NbMoS4 (P2/m) | r2SCAN+D3(BJ) | mean Mo-site bond distance (CN = 6): 2.428 Å
WMoRu5Ag (Amm2), +0.8% biaxial strain parallel to (001) | WC (remark: doubtful: the average over energy may be far from the value at the Fermi level itself, and can even change the other way) | DOS within ~0.2 eV of EF: 0.826 states/eV per atom
Cd3Se2Te (P31m) | r2SCAN meta-GGA | formation energy: -0.68 eV/atom
Hf5Te4 (I4/m) | r2SCAN meta-GGA | mean atomic volume: 24.1 Å3/atom
ordered IrAsTe0.25S0.75 (R3) | r2SCAN meta-GGA | computed bandgap energy: 1.40 eV
In4GaN5 (I-4), +2.4% biaxial strain in the (001) plane | r2SCAN meta-GGA | computed bandgap energy: 0.00 eV [experiment: Ga0.2In0.8N (alloy, P63mc): band gap 0.98 eV (film, 10 K, photoluminescence)]
nickeline (NiAs), +0.75% biaxial strain parallel to (0001) | DFT (PBEsol) | mean atomic volume: 14.0 Å3/atom [experiment: unstrained NiAs (P63/mmc): volume 14.07 Å³/atom (diffraction)]
Ti2SnZrS8 (P3m1) | rev-vdW-DF2 | computed smallest direct gap: 0.402 eV